## 211 MAX phase V₂AlC, (101̄0) biaxial strain, ε∥ = -1.5%, ε⊥ = 0
hybrid DFT (HSE06) results
calculated band-gap energy: 0.00 eV
experimental value: unstrained V2AlC (MAX phase, P63/mmc): band gap = 0 eV (a metal, no gap)

## rhombohedral Cd₅SeTe₄ (space group R3m, rhombohedral), -1% (0001) biaxial strain
hybrid DFT (HSE06) results
calculated band-gap energy: 1.22 eV
experimental value: unstrained Cd5SeTe4 (alloy, F-43m): band gap = 1.43 eV (photoluminescence)

## hexagonal Hf₄ZnGaC₂ (space group P6̄m2, hexagonal)
DFT (PBEsol) results
calculated band-gap energy: 0.00 eV

## orthorhombic Bi₄Te₃S₃ (space group Pmn2₁, orthorhombic), strained +2.25% in shear between [010] and [100]
DD-r²SCANH results
calculated band-gap energy: 1.20 eV
experimental value: unstrained Bi2Te1.5S1.5 (alloy, R-3m): band gap = 0.2 eV (ARPES at 10-80 K)

## tetragonal YTi₅Al₄ (space group P4/mmm, tetragonal), constrained to the YSc₅Al₄ lattice
DFT-LDA results
calculated band-gap energy: 0.00 eV

## SnSi7 (space group Pmm2), on the lattice of GeSi7
M11 results
calculated band-gap energy: 4.62 eV

## cubic MgO (space group Fm3̄m, cubic), +1.2% (110) biaxial strain
DFT (r2SCAN) results
calculated band-gap energy: 5.47 eV
experimental value: unstrained MgO (rock-salt, Fm-3m): band gap = 7.8 eV (approximate)

## cubic Ba₂AlTaO₆ (space group Fm3̄m, cubic), uniaxial [001] strain of +1%
CAM-B3LYP results
calculated band-gap energy: 8.29 eV

## YZrB4 (space group Immm)
vdW-DF-cx results
calculated band-gap energy: 0.00 eV

## beta-Si3N4 (space group P63/m)
hybrid DFT (HSE06) results
calculated band-gap energy: 5.79 eV
experimental value: Si3N4 (amorphous): band gap = 5.0 eV (298 K)

## monoclinic TaRh₂ (space group P2₁/m, monoclinic)
hybrid DFT (HSE06) results
calculated band-gap energy: 0.00 eV

## monoclinic Sc₂BiS₄ (space group C2/m, monoclinic)
hybrid DFT (HSE06) results
calculated band-gap energy: 0.00 eV

## rhombohedral Ti₂Nb₃Fe (space group R3̄m, rhombohedral)
hybrid DFT (HSE06) results
calculated band-gap energy: 0.00 eV

## trigonal Ga₅Al₃As₈ (space group P3m1, trigonal)
hybrid DFT (HSE06) results
calculated band-gap energy: 1.64 eV

## rhombohedral BeZn₄S₃Te₂ (space group R3m, rhombohedral)
hybrid DFT (HSE06) results
calculated band-gap energy: 1.43 eV

## orthorhombic In₂Ga₂AsSb₃ (space group Pmm2, orthorhombic), -2% (100) biaxial strain
hybrid DFT (HSE06) results
calculated band-gap energy: 0.30 eV

## hexagonal RuAl₅ (space group P6̄2m, hexagonal)
hybrid DFT (HSE06) results
calculated band-gap energy: 0.00 eV

## monoclinic Hf₂ZrSSe₅ (space group Cm, monoclinic)
HSE03 results
calculated band-gap energy: 1.04 eV

## SrCa2Ga4 (space group Immm), +3.6% biaxial strain in the (001) plane
MS-PBEl results
calculated band-gap energy: 0.00 eV

## Rb2YScSe4 (space group P2/m)
hybrid DFT (HSE06) results
calculated band-gap energy: 2.52 eV

## Pd3In2 (space group I4/mmm)
hybrid DFT (HSE06) results
calculated band-gap energy: 0.00 eV

## hexagonal CdTe, +1% (112̄0) biaxial strain
hybrid DFT (HSE06) results
calculated band-gap energy: 1.44 eV
experimental value: CdTe (P63mc): band gap = 1.47 eV (film, UV-Vis absorption)

## monoclinic Sn₃Si₂Ge (space group Cm, monoclinic)
WC results
remark: doubtful: the gap is so narrow that the bands may be crossed or inverted
calculated band-gap energy: 0.11 eV

## orthorhombic HfZr₃CN₂ (space group Imm2, orthorhombic)
hybrid DFT (HSE06) results
calculated band-gap energy: 0.00 eV